First-principles data

Task: estimate the r²SCAN result for GaPdRuZr [I-4m2, tetragonal].
Answer: volume per atom 16 Å³ per atom

Task: estimate the SevenNet-0 (machine-learned potential) result for a (11-20)-oriented InZr<sub>4</sub>C<sub>2</sub>S surface [P-6m2, hexagonal] (5.0 Å film).
Answer: surface formation energy 1.7 J/m²

Task: estimate the r²SCAN result for In3N2As [Cm].
Answer: lattice parameter a 14.14 Å, b lattice parameter 3.781 Å and c-axis lattice parameter 8.883 Å

Q: What does HSE give for a (010)-oriented TiSrO<sub>3</sub> surface [P2<sub>1</sub>/m, monoclinic] (5.8 Å film)?
A: The theoretical E<sub>gap</sub> is 4.9 eV.
As measured, bulk TiSrO3 (Pm-3m) has a band gap of 3.1 eV (powder, diffuse reflectance).

Task: estimate the GGA-PBEsol result for a (010)-oriented AlV<sub>3</sub> surface [Cmmm, orthorhombic] (8.5 Å film).
Answer: work function 4.6 eV

Q: What does r²SCAN give for Sn incorporated on the In sublattice (SnIn) in InLa<sub>3</sub>Mg<sub>2</sub> [C2/m, monoclinic] (1 in 4)?
A: The D(E) averaged from about 0.4 eV below to about 0.4 eV above E<sub>F</sub> is 0.879 states/eV per atom.

Task: estimate the r²SCAN+rVV10 result for CsO<sub>3</sub>Cl [R3m, rhombohedral] (remark: doubtful: it includes the strain energy of another functional's geometry).
Answer: formation enthalpy -0.9 eV/atom
Measurements on CsO3Cl (R3m) find a formation enthalpy of -395.8 kJ/mol, or -0.8204 eV/atom (single crystal, 298 K).

Q: What does r²SCAN+rVV10 give for Hf incorporated on the Zr sublattice (HfZr) in AlPdZr<sub>2</sub> [P4/mmm, tetragonal] (1 in 16)?
A: The D(E) averaged from about 0.4 eV below to about 0.4 eV above E<sub>F</sub> is 0.707 states/eV per atom.

Q: What does DD-RSH-CAM give for Mg6NiO8 [Fm-3m] (remark: doubtful)?
A: The theoretical widest band gap in the vicinity of the Fermi level is 5.157 eV.

Task: estimate the GGA-PBEsol result for the neutral N vacancy (VN) in ZnMnLa<sub>2</sub>N [P4/mmm, tetragonal] (30-atom cell, from the pure elements).
Answer: E<sub>f</sub> 4.0 eV

Task: estimate the rev-vdW-DF2 result for Sn incorporated on the Ga sublattice (SnGa) (site 1 of 3) in Ga<sub>3</sub>Sc<sub>4</sub>Ge [Pmm2, orthorhombic] (1 in 12) (remark: doubtful: it includes the strain energy of another functional's geometry).
Answer: substitutional energy 0.2 eV

Task: estimate the HSE result for Sn substituting for In in InAlBP3 [Pmn21] (1 in 4).
Answer: theoretical widest band gap in the vicinity of the Fermi level 0.593 eV and theoretical E<sub>gap</sub> (HOMO-LUMO) 0.000 eV